Calculated properties

AuSiNS (P4/nnc); r2SCAN+rVV10; V/N: 17.0 Å^3/atom
CaSe (F-43m), no spin; r2SCAN+rVV10; ΔHf: -1.99 eV/atom [experimental value: CaSe (Fm-3m): formation enthalpy = -88 kcal/mol (298 K)]
(0 1 0) Fe₃RhO₆ surface (Cm); r2SCAN+U; surface energy γ: 1.84 J/m²
Fe₂Al₂Si₃ (Pc); DFT (r2SCAN) (remark: the magnetic order is undecided); net magnetization: 0.00 μB/atom
(1 4 0) orthorhombic calcium tin oxide surface; DFT (r2SCAN); surface energy γ: 1.51 J/m²
Au₂Al₃Si₅ (P3̄m1); DFT (r2SCAN); net magnetization: 0.00 μB/atom
BaRu2Sb2 (I4/mmm); DFT (r2SCAN); V/N: 24.6 Å^3/atom
HfSi2N4 (Pnma); DFT (r2SCAN); V/N: 11.8 Å^3/atom
Ca₂Gd₂O₅ (P3̄); DFT (r2SCAN); net magnetization: 0.00 μB/atom
K2NiF4-type C2S; DFT (r2SCAN); ρ: 3.86 g/cm³; ΔE vs. competing phases: 153 meV per atom; atomisation energy per atom: 6.06 eV/atom [experimental value: Ca2SiO4 (phase not stated): density = 2.97 g/cm³ (293 K, approximate)]
FeB-type YPt (Pnma); DFT (r2SCAN); ΔHf: -1.35 eV/atom [experimental value: formation enthalpy = -208 kJ/mol (powder, direct synthesis calorimetry at 1473 K)]
Nb₅N₄ (P321); DFT (r2SCAN); V/N: 11.8 Å^3/atom